Computed values

We ran r2SCAN on Pt2Sb [#139] and found that its bulk modulus B is 169 GPa. When RbNbBr3 [#194] is calculated with r2SCAN, the ΔHf is -1.35 eV per atom. When BaCuBS3 [#14] is calculated with r2SCAN, the ΔHf is -1.10 eV per atom. When LuOCl [#164] is calculated with GW (G0W0@r2SCAN), the calculated E_gap is 7.01 eV. We ran r2SCAN+U on beta-Ni2P2O7 and found that its ΔHf is -2.09 eV per atom. When NaCoSnO4 [#91] is calculated with the RPA on the volume (on PBEsol's orbitals), the V0 (RPA) is 11.72 Å³ per atom. We ran r2SCAN+rVV10 on Na2OsTaO6 [#12] and found that its net spin moment is 0.00 μ_B/atom. We ran r2SCAN+rVV10 on PdGeS3 [#12] and found that its net spin moment is 0.00 μ_B/atom. When Li2CaSn [Fm-3m] is calculated with HSE06, the cell volume per atom is 20.7 Å³ per atom. When CeVB4 [#65] is calculated with r2SCAN, the net spin moment is 0.00 μ_B/atom. We ran HSE06 on Cs2TlCuF6 [#225] and found that its ΔHf is -2.20 eV per atom. We ran r2SCAN on LiNiCuAl [#216] and found that its mass per unit volume is 5.52 g/cm³, its cohesive energy Ec is 3.70 eV per atom and its electronic DOS g(EF) is 0.38 per eV per atom. When RbLi3BeO3 [#4] is calculated with r2SCAN, the cell volume per atom is 10.8 Å³ per atom. We ran r2SCAN+U on V2OCl2 [#70] and found that its largest atomic magnetic moment is 2.11 μB, its magnetisation μ0M is 0.00 T and its energy of the lowest non-ferromagnetic order relative to the ferromagnetic state is -139 meV per magnetic atom. When LiMg2Pd [#225] is calculated with PBE, the ΔHf is -0.47 eV per atom. Measurements on BaFeF4 (Cmc21) find a volume of 15.33 Å³/atom (diffraction). We ran r2SCAN+rVV10 on BaFeF4 [#36] and found that its cell volume per atom is 14.8 Å³ per atom.